Computed values

monoclinic V$_3$Se$_4$ in C2/m, #12 (spins alternating (010) planes) was studied in DFT (PBEsol), where its DOS within ~0.4 eV of E$_F$ equals 0.617 states/eV per atom, its maximum spin magnetic moment on a single atom equals 1.567 μ_B and its energy relative to the ferromagnetically initialized configuration equals -3.25 meV per V atom.
Within rVV10, trigonal GeBiGa$_3$Te$_7$ in P3m1, #156 (-0.75% biaxial strain in the (0001) plane) (remark: doubtful: the average over energy may be far from the value at the Fermi level itself, and can even change the other way) is found to have a DOS within ~0.4 eV of E$_F$ of 0.449 states/eV per atom.
CuRh2P2I2 in F-43m was studied in DFT (LDA) (remark: doubtful), where its DOS within ~0.4 eV of E$_F$ equals 0.551 states/eV per atom.
Within DFT (PBEsol), Ru2RhCo in Pmm2 (+3% biaxial strain in the (001) plane, other dimensions held) is found to have a DOS within ~0.4 eV of E$_F$ of 1.271 states/eV per atom, a maximum spin magnetic moment on a single atom of 1.361 μ_B and a mean biaxial stress (tension positive) of 18.40 GPa.
Within DFT (r2SCAN), monoclinic TiSn$_3$S$_4$Te$_4$ in C2/m, #12 is found to have a DOS within ~0.4 eV of E$_F$ of 0.340 states/eV per atom.
Within DFT (LDA), Ni8SiGe3 in P-6m2 is found to have a DOS within ~0.4 eV of E$_F$ of 0.563 states/eV per atom.
Within DFT (LDA), hexagonal MgMn$_6$Sn$_6$ in P6/mmm, #191 (+2% biaxial strain in the (0001) plane) is found to have a DOS within ~0.4 eV of E$_F$ of 0.663 states/eV per atom, a spin polarisation of the electronic states near the Fermi level of -28.16 % and a maximum spin magnetic moment on a single atom of 2.221 μ_B. Measurements on unstrained MgMn6Sn6 (P6/mmm) find an ordered moment of 2.29 μB (single crystal, for Mn, 5 K, single-crystal neutron diffraction).
Au4Ga7Al in Amm2 was studied in DFT (LDA), where its DOS within ~0.4 eV of E$_F$ equals 0.287 states/eV per atom.
hexagonal Ti$_3$CrMo$_2$N$_6$ in P-6, #174 was studied in AM05, where its DOS within ~0.4 eV of E$_F$ equals 0.307 states/eV per atom and its maximum spin magnetic moment on a single atom equals 0.066 μ_B.
Within PW91, Ruddlesden-Popper Sr3Mo2O7 in I4/mmm is found to have a DOS within ~0.4 eV of E$_F$ of 0.374 states/eV per atom.
orthorhombic VMo$_3$S$_8$ in Imm2, #44 was studied in r2SCAN+rVV10 (remark: doubtful), where its DOS within ~0.4 eV of E$_F$ equals 0.230 states/eV per atom.
orthorhombic LaThW$_2$B$_8$ in Amm2, #38 (+0.75% biaxial strain in the (001) plane) was studied in DFT (PBEsol), where its DOS within ~0.4 eV of E$_F$ equals 0.244 states/eV per atom, its strain-induced change in total energy equals 2.095 meV/atom and its mean biaxial stress (tension positive) equals 3.817 GPa.
Within DFT (PBE), monoclinic Pd$_2$Ag$_7$Cu$_3$Sn$_4$ in Pm, #6 is found to have a DOS within ~0.4 eV of E$_F$ of 0.311 states/eV per atom.
monoclinic RuCo$_3$NiSi$_{10}$ in Cm, #8 was studied in r2SCAN+rVV10, where its DOS within ~0.4 eV of E$_F$ equals 0.325 states/eV per atom.
tetragonal Co$_2$Ru$_3$Si$_{10}$ in I4/mmm, #139 was studied in DFT (PBE), where its DOS within ~0.4 eV of E$_F$ equals 0.462 states/eV per atom.
FeZn13 in C2/m (+1% biaxial strain in the (001) plane) was studied in AM05, where its DOS within ~0.4 eV of E$_F$ equals 0.279 states/eV per atom.
Within DFT (LDA), orthorhombic ordered Hf$_{0.5}$Ti$_{0.5}$Si in Pmc2$_1$, #26 (+4.5% biaxial strain in the (001) plane) is found to have a DOS within ~0.4 eV of E$_F$ of 0.368 states/eV per atom, a strain-induced change in total energy of 52.60 meV/atom and a mean biaxial stress (tension positive) of 11.52 GPa.
Within DFT (r2SCAN), orthorhombic Hg$_3$Cd$_3$STe$_5$ in Pmmm, #47 is found to have a DOS within ~0.4 eV of E$_F$ of 0.315 states/eV per atom.
orthorhombic AuCuSn$_2$ in Imm2, #44 was studied in DFT (r2SCAN), where its DOS within ~0.4 eV of E$_F$ equals 0.328 states/eV per atom.
Within DFT (PBE), cubic In in I-43m, #217 (remark: doubtful) is found to have a DOS within ~0.4 eV of E$_F$ of 0.462 states/eV per atom.
Within DFT (LDA), hexagonal Ce in P6$_3$/mmc, #194 is found to have a DOS within ~0.4 eV of E$_F$ of 2.688 states/eV per atom and an E − E$_{fcc}$ of 70.16 meV/atom.
trigonal WNbS$_4$ in P-3m1, #164 was studied in PBE+D3(BJ) (remark: doubtful), where its DOS within ~0.4 eV of E$_F$ equals 0.347 states/eV per atom.
orthorhombic TaW$_2$SnS$_8$ in Pmm2, #25 was studied in r2SCAN+rVV10, where its DOS within ~0.4 eV of E$_F$ equals 0.319 states/eV per atom.
Within DFT (PBEsol), Ta3Mo2CrN6 in P3m1 (+0.5% biaxial strain in the (0001) plane) is found to have a DOS within ~0.4 eV of E$_F$ of 0.440 states/eV per atom, a strain-induced change in total energy of 0.952 meV/atom and a mean biaxial stress (tension positive) of 3.532 GPa.
Within rVV10, trigonal Ga$_2$Al$_4$N$_3$Sb$_3$ in P3m1, #156 is found to have a DOS within ~0.4 eV of E$_F$ of 0.312 states/eV per atom.
CoNi4Si10 in I4/m (-1% biaxial strain in the (001) plane) was studied in LAK, where its DOS within ~0.4 eV of E$_F$ equals 0.174 states/eV per atom.
orthorhombic Hf$_2$TiNbN$_4$ in Pmn2$_1$, #31 (+2% biaxial strain in the (001) plane) was studied in DFT (PBE), where its DOS within ~0.4 eV of E$_F$ equals 0.384 states/eV per atom, its strain-induced change in total energy equals 15.32 meV/atom and its mean biaxial stress (tension positive) equals 11.04 GPa.
trigonal PbSi$_5$Ge$_6$ in P3m1, #156 (+3% uniaxial strain along [0001], other dimensions held) was studied in AM05, where its DOS within ~0.4 eV of E$_F$ equals 0.140 states/eV per atom.
hexagonal Ta$_5$N$_6$ in P6$_3$/mcm, #193 (+0.5% uniaxial strain along [11-20]) was studied in DFT (PBE) (remark: doubtful), where its DOS within ~0.4 eV of E$_F$ equals 0.280 states/eV per atom.
orthorhombic Ba$_2$Fe$_4$P$_3$Br$_3$ in Amm2, #38 (+3% uniaxial strain along [100]) was studied in DFT (PBE), where its DOS within ~0.4 eV of E$_F$ equals 0.629 states/eV per atom, its spin polarisation of the electronic states near the Fermi level equals -31.59 % and its maximum spin magnetic moment on a single atom equals 2.441 μ_B.
W2Zr2S5Se3 in P3m1 (on the lattice of W2Mo2S5Se3) was studied in PBE+D3(BJ), where its DOS within ~0.4 eV of E$_F$ equals 0.286 states/eV per atom.
Within DFT (LDA), trigonal Co$_3$Ni$_4$Ge$_4$ in P3m1, #156 (-1% biaxial strain in the (11-20) plane) is found to have a DOS within ~0.4 eV of E$_F$ of 0.829 states/eV per atom.